Simulation summary

When Ni4Al2BiSb (Pm, monoclinic) is calculated with DFT-LDA, the calculated E_gap is 0.0 eV.
We ran WC on In2O (Pn-3m, cubic) and found that its calculated E_gap is 0.0 eV.
When Ti4S7Te (Pm, monoclinic) is calculated with DFT-LDA, the calculated E_gap is 0.0 eV.
When WN2 (P6_3/mmc, hexagonal) (-2.4% uniaxial strain parallel to [0001]) is calculated with MS2, the calculated E_gap is 1.5 eV.
We ran HSE on Sc2Ge2S5 (P-3m1) and found that its calculated E_gap is 1.4 eV.
When thenardite (Na2SO4) (Fddd, orthorhombic) (+3% biaxial (001) strain at constant perpendicular cell length) is calculated with rSCAN, the calculated E_gap is 5.7 eV.
When ferruccite (NaBF4) (Cmcm) (+3.6% shear strain between [010] and [001]) is calculated with HSE06@PBE, the calculated E_gap is 10.3 eV.
We ran GW (G0W0 from PBE) on half-Heusler TiPtGe (F-43m) and found that its calculated E_gap is 1.2 eV.
When Li2NaAs (Fm-3m, cubic) is calculated with HSE06+D3(BJ), the calculated E_gap is 1.8 eV.
We ran HSE on rock-salt LiCl (Fm-3m) (+1% uniaxial strain along [111]) and found that its calculated E_gap is 7.6 eV. In experiments on unstrained LiCl (Fm-3m), the optical gap is 8.6 eV (lowest absorption peak).
When Pb2AsTaS6 (C2/m, monoclinic) is calculated with PBE0, the calculated E_gap is 1.6 eV.
When W3GeSi5 (Fmm2, orthorhombic) is calculated with WC, the calculated E_gap is 0.0 eV.
When MgCd2ZnTe4 (P3m1) is calculated with GGA-PBEsol, the calculated E_gap is 0.9 eV.
When cubic SrTiO3 (Pm-3m, cubic) (+1.2% uniaxial strain parallel to [110]) is calculated with HSE, the calculated E_gap is 3.3 eV. In the lab, unstrained SrTiO3 (cubic perovskite, Pm-3m) shows a band gap of 3.2 eV.
We ran GGA-PBE on a two-dimensional (2D) nanosheet of MoSe2 (in-plane uniaxial ε = +2%, ⊥ shortest lattice translation) and found that its calculated E_gap is 1.4 eV.
We ran HSE06@PBE on Pb2ZrSnO6 (P4/mmm) and found that its calculated E_gap is 3.6 eV.
When a two-dimensional (2D) nanosheet of NbO2 (ε = +1.6% along the shortest lattice translation, zero transverse strain) is calculated with GGA-PBEsol, the calculated E_gap is 0.0 eV.
We ran GGA-PBEsol on cubic perovskite SrNbO3 (Pm-3m) (-0.75% biaxial strain in the (110) plane) and found that its calculated E_gap is 0.0 eV.
When a two-dimensional (2D) nanosheet of VReS4 (+1.5% uniaxial strain along the shortest lattice vector) is calculated with optB88-vdW, the calculated E_gap is 1.0 eV.
We ran DFT-LDA on SnSiO4 (Imm2, orthorhombic) and found that its calculated E_gap is 2.7 eV.
When ZrTiN2 (P-6m2, hexagonal) (under biaxial strain of -0.75% in the (0001) plane) is calculated with SCAN, the calculated E_gap is 0.0 eV.
When Fe4Se3Te (Pmm2, orthorhombic) (under biaxial strain of +1% in the (001) plane) is calculated with GGA-PBEsol, the calculated E_gap is 0.0 eV.
When W3TaS2Se6 (Pm) is calculated with GGA-PBE, the calculated E_gap is 0.0 eV.
We ran GFN1-xTB (tight binding) on SnSi3Ge4 (Pmm2, orthorhombic) (under biaxial strain of +1% in the (001) plane) and found that its calculated E_gap is 0.3 eV.
When HfZrS4 (P2_1/m, monoclinic) is calculated with GGA-PBE, the calculated E_gap is 0.9 eV.
We ran GW (G0W0 from PBE) on HfSnO4 (P-4m2, tetragonal) and found that its calculated E_gap is 2.9 eV.
When HgMgSeTe (Pmm2, orthorhombic) is calculated with PBE0, the calculated E_gap is 1.8 eV.
We ran GW (G0W0 from PBE) on hexagonal Lu2O3 (remark: doubtful: the result may have an error that comes from the set-up or the analysis) and found that its calculated E_gap is 4.2 eV. In the lab, Lu2O3 (Ia-3) shows a band gap of 5.79 eV (optical spectra).
We ran mBJ on HfSi3CGe3 (Pmm2) (-1% biaxial strain in the (100) plane) and found that its calculated E_gap is 0.0 eV.
When GeSiO4 (Imm2) (at 7.5 GPa) is calculated with r²SCAN, the calculated E_gap is 4.9 eV.
When TiSiC2 (P3m1, trigonal) (in the unit cell of HfSiC2) is calculated with GGA-PBEsol, the calculated E_gap is 1.0 eV.
When alpha-Li3N (-0.5% uniaxial strain parallel to [0001]) is calculated with HSE06@PBE, the calculated E_gap is 2.1 eV. In experiments on unstrained Li3N (P6/mmm), the band gap is 2.2 eV (300 K).